ilmenite-type sodium bismuthate, (01-12)-oriented surface, against: water | band alignment in G0W0 (on r2SCAN's bands) | E_vac − E_VBM at the G0W0 level: 8.37 eV | EA (G0W0): 5.31 eV | CBM energy above the H⁺/H₂ redox level at pH 7 (G₀W₀): -1.28 eV | OER overpotential χ(O₂) supplied by the G₀W₀ valence band edge at pH 7: 3.11 eV | limiting overpotential available for photocatalytic splitting of neutral water from G_0W_0 band edges: -1.28 eV
Ga4SnSb2Te (I-42m), (110)-oriented surface | band alignment in G0W0 (on r2SCAN's bands) | E_vac − E_VBM at the G0W0 level: 5.14 eV | EA (G0W0, most stable surface): 4.41 eV
orthorhombic praseodymium gallate, (100)-oriented surface | band alignment in G0W0 (on r2SCAN's bands) (remark: about 0.7 eV less on a face of like energy; 4f levels left out) | E_vac − E_VBM at the G0W0 level: 8.16 eV | EA (G0W0): 2.09 eV | G0W0 hole injection barrier from rutile TiO2: -0.01 eV | G0W0 quasiparticle barrier height min(Φe, Φh) from TiO2 (rutile): -0.01 eV
ZnP (Pbca), (111)-oriented surface | band alignment in G0W0 (on r2SCAN's bands) (remark: about 0.3 eV more on a face of like energy) | E_vac − E_VBM at the G0W0 level: 4.82 eV | EA (G0W0, most stable surface): 3.44 eV
CsHoCdTe3 (Cmcm), (010) surface | band alignment in G0W0 (on r2SCAN's bands) (remark: 4f levels left out) | E_vac − E_VBM at the G0W0 level: 3.72 eV | EA (G0W0, most stable surface): 0.83 eV
GeS2 (P63mc), (0001) surface | band alignment in G0W0 (on r2SCAN's bands) | E_vac − E_VBM at the G0W0 level: 7.24 eV | EA (G0W0, most stable surface): 5.89 eV
chalcopyrite-type CuPN2, (102)-oriented surface | band alignment in G0W0 (on r2SCAN's bands) (remark: a learned potential puts a cut that couldn't be used 0.13 J/m² lower) | E_vac − E_VBM at the G0W0 level: 6.13 eV | EA (G0W0): 3.35 eV
GaGeTe (gallium germanium telluride) (R-3m), (0001)-oriented surface | band alignment in G0W0 (on r2SCAN's bands) | E_vac − E_VBM at the G0W0 level: 5.23 eV | EA (G0W0): 4.12 eV
sphalerite (zinc sulphide), (110)-oriented surface | band alignment in G0W0 (on r2SCAN's bands) | E_vac − E_VBM at the G0W0 level: 7.30 eV | EA (G0W0): 3.50 eV; vs observed: ionisation energy 7.5 eV ((110) face, photoemission), electron affinity 3.8 eV ((110) face, photoemission ionisation energy minus band gap)
Ga2Si2O7 (P21/c), (100) surface | band alignment in G0W0 (on r2SCAN's bands) | E_vac − E_VBM at the G0W0 level: 10.87 eV | EA (G0W0, most stable surface): 3.76 eV
tetragonal zircon BiVO4 (I41/amd), (100) surface | band alignment in G0W0 (on r2SCAN's bands) | E_vac − E_VBM at the G0W0 level: 8.41 eV | EA (G0W0): 4.33 eV | G0W0 valence band offset (hole barrier) from GaAs at the most stable surface: 2.68 eV | G0W0 limiting barrier height from GaAs: -0.16 eV | G₀W₀ CBO vs. GaAs at the lowest-energy facet: -0.16 eV
hexagonal InGaO3, (10-10)-oriented surface | band alignment in G0W0 (on r2SCAN's bands) | E_vac − E_VBM at the G0W0 level: 7.83 eV | EA (G0W0): 4.14 eV | CBM energy above the H⁺/H₂ redox level at pH 7 (G₀W₀): -0.11 eV | OER overpotential χ(O₂) supplied by the G₀W₀ valence band edge at pH 7: 2.58 eV | lower of the G0W0 driving forces for HER and OER on the most stable facet at pH 7: -0.11 eV
Sr3Ga2O6 (P21), (001)-oriented surface | band alignment in G0W0 (on r2SCAN's bands) | E_vac − E_VBM at the G0W0 level: 6.47 eV | EA (G0W0): 0.86 eV
Ag2SiF6 (silver hexafluorosilicate) (P-3m1), (0001)-oriented surface | band alignment in G0W0 (on r2SCAN's bands) (remark: about 0.3 eV more on a face of like energy; the crystal distorts in a learned potential) | E_vac − E_VBM at the G0W0 level: 9.36 eV | EA (G0W0, most stable surface): 3.22 eV
Li2C2 (lithium carbide) (Immm), (101)-oriented surface | band alignment in G0W0 (on r2SCAN's bands) | E_vac − E_VBM at the G0W0 level: 7.21 eV | EA (G0W0, most stable surface): 1.25 eV
CsTlO2 (R-3m), (10-14) surface, atoms: as cut, against: GaAs | band alignment in G0W0 (on r2SCAN's bands) | E_vac − E_VBM at the G0W0 level: 5.54 eV | EA (G0W0): 3.35 eV | conduction-band discontinuity ΔEC with respect to GaAs (one-shot GW): 0.81 eV | G0W0 hole injection barrier from GaAs: -0.20 eV | G0W0 limiting barrier height from GaAs: -0.20 eV